Simulation summary

r2SCAN meta-GGA gives Nb6Mo5Ni [Immm] an average volume per atom of 16.3 Å^3/atom.

DFT (PBEsol) predicts that pentaniobium trisilicide (Nb5Si3) [I4/mcm] (under biaxial strain of -2.4% in the (110) plane) has an average volume per atom of 15.3 Å^3/atom. Experiment gives unstrained Nb5Si3 (I4/mcm) a volume of 16.03 Å³/atom (diffraction).